According to PET-OMat-S (machine-learned potential), CoAu2CuSn2 (space group Immm) (-0.75% uniaxial strain along [100]) (remark: not the ground state; without LO-TO splitting) has a highest zone-center phonon frequency of 186 cm-1. According to evGW0@PBEsol, orthorhombic BGa$_{3}$P$_{3}$Sb (space group Amm2) has a theoretical smallest direct gap of 1.474 eV. According to PBEsol, cubic O$_{8}$Pb$_{6}$Si (space group F-43m) has a bulk modulus of 36 GPa. At the PET-MAD-S 1.6 (machine-learned potential) level, rhombohedral Lu$_{2}$STe (space group R3m) shows a volume of 23.1 Å³/atom. At the GW (G0W0@PBEsol) level, orthorhombic Al$_{3}$As$_{3}$InP (space group Pmm2) shows a theoretical smallest direct gap of 1.882 eV. At the MGGAC level, Na2TiTeO6 (space group R3) (-1.6% biaxial strain in the (0001) plane) shows a theoretical smallest direct gap of 3.866 eV. At the HSE06 level, orthorhombic GeNiPtSi (space group Pmm2) (at a pressure of 5 GPa) (remark: without LO-TO splitting) shows a highest zone-center phonon frequency of 416 cm-1. According to r2SCAN+rVV10, rhombohedral S$_{2}$SnZn (space group R3m) (under biaxial strain of +1.5% in the (0001) plane) has a strain normal to the (0001) plane of -1.156 %. At the PET-OMat-S (machine-learned potential) level, trigonal AuCu$_{2}$Sn$_{2}$ (space group P3m1) shows a lowest optical phonon at the zone centre (negative if imaginary) of 37.23 cm⁻¹. At the SOGGA11 level, rhombohedral K$_{3}$Rb$_{3}$SSe$_{3}$Te$_{2}$ (space group R3) shows an energy of mixing from RbKTeSe and RbKSSe in the P3m1 structure of 1.139 meV/atom. At the r2SCANh level, monoclinic F$_{8}$SiSr$_{2}$ (space group C2/m) (uniaxial ε_[001] = +3%, ε$_{⊥}$ = 0) shows a theoretical smallest direct gap of 8.500 eV, an energy relative to the unstrained cell of 5.330 meV/atom and a uniaxial stress, positive in tension of 3.860 GPa. At the MACE-MPA-0 (machine-learned potential) level, tetragonal AlAs$_{5}$In$_{4}$ (space group I-4) shows an elastic constant C44 of 33.87 GPa, a Poisson's ratio (Hill average) of 0.320, a Vickers hardness (empirical estimate) of 3.504 GPa, a longitudinal speed of sound in a polycrystal of 4.168 km/s, a transverse speed of sound in a polycrystal of 2.143 km/s and an elastic Debye temperature of 234.5 K. At the PBEsol+D3 level, triclinic AsFO (space group P-1) shows a volume of 14.0 Å³/atom. According to HSE06, LiAgSe (space group Cmme) has a theoretical smallest direct gap of 3.223 eV. At the PET-MAD-S 1.6 (machine-learned potential) level, tetragonal O$_{4}$SeSr (space group I4$_{1}$/a) (under biaxial strain of -1.5% in the (001) plane) shows an energy relative to the unstrained cell of 3.145 meV/atom and a mean in-plane stress, positive in tension of -2.504 GPa. According to r2SCAN, monoclinic Br$_{6}$Ge$_{2}$Pb (space group C2/m) has a mean electronic relative permittivity of 2.913 and a long-wavelength refractive index (mean over directions) of 1.707. According to HSE03, trigonal CGe$_{4}$Sn$_{3}$ (space group P3m1) (uniaxial strain ∥ [0001]: -1%) has a theoretical band gap of 0.00 eV. At the TM level, TiNbWRu (space group Pmmm) shows a volume of 15.6 Å³/atom. According to HSE06, tetragonal Al$_{2}$HfMn$_{3}$ (space group P4/mmm) has a theoretical band gap of 0.00 eV. At the PET-MAD-S 1.6 (machine-learned potential) level, CsCl-type AlRu (under biaxial strain of +1.5% in the (110) plane) shows an energy relative to the unstrained cell of 6.861 meV/atom and a mean in-plane stress, positive in tension of 5.342 GPa. At the MACE-MPA-0 (machine-learned potential) level, tetragonal Cd$_{3}$HgTi$_{4}$ (space group I4/mmm) shows a bulk modulus of 95 GPa. According to LDA, Cu2GeS3 (space group Imm2) has a density of states within about 0.2 eV of the Fermi level of 0.087 states/eV per atom. According to r2SCAN+D3(BJ)-ATM, trigonal F$_{6}$Li$_{2}$Zr (space group P-31m) has a static dielectric constant of 8.9. At the PET-MAD-S 1.6+D3(BJ) (machine-learned potential) level, hexagonal GaKSn (space group P6$_{3}$/mmc) shows a bulk modulus of 26 GPa. In experiments on unstrained AlSb (F-43m), the highest zone-centre phonon is 319 cm⁻¹ (infrared reststrahlen reflectivity). According to optB88-vdW, cubic AlSb (space group F-43m) (+1.5% shear deformation between [110] and [001]) (remark: without LO-TO splitting) has a highest zone-center phonon frequency of 309 cm-1. At the PBEsol level, trigonal Hg$_{2}$MgSe$_{8}$Zn$_{5}$ (space group P3m1) shows a lowest optical phonon at the zone centre (negative if imaginary) of 17.14 cm⁻¹, a mean lattice thermal conductivity at 300 K of 2.107 W/(m K), a lattice thermal conductivity across the c axis at 300 K of 2.671 W/(m K), a lattice thermal conductivity along the c axis at 300 K of 0.981 W/(m K) and a mean lattice thermal conductivity at 300 K with a single isotope of each element of 2.170 W/(m K). At the r2SCAN+D3(BJ) level, CaMnAs (space group P4/nmm) (remark: doubtful; without LO-TO splitting) shows a highest zone-center phonon frequency of 231 cm-1. At the DD-RSH-CAM level, Sr2Ag2AsPO8 (space group Amm2) (-2% uniaxial strain along [010]) shows a theoretical smallest direct gap of 6.129 eV. At the DD-r2SCANH level, monoclinic BKMgO$_{3}$ (space group C2/c) shows a theoretical smallest direct gap of 8.482 eV. According to sX-LDA, WMo2Cr (space group F-43m) (-2.25% biaxial strain in the (001) plane) has a theoretical band gap of 0.00 eV. At the SCAN0 level, rhombohedral Pb$_{3}$S$_{3}$SeSn (space group R3m) shows a theoretical band gap of 0.97 eV. According to LDA, tetragonal BeLiAgGeS₄ (space group I4̄) has a volume of 18.0 Å³/atom.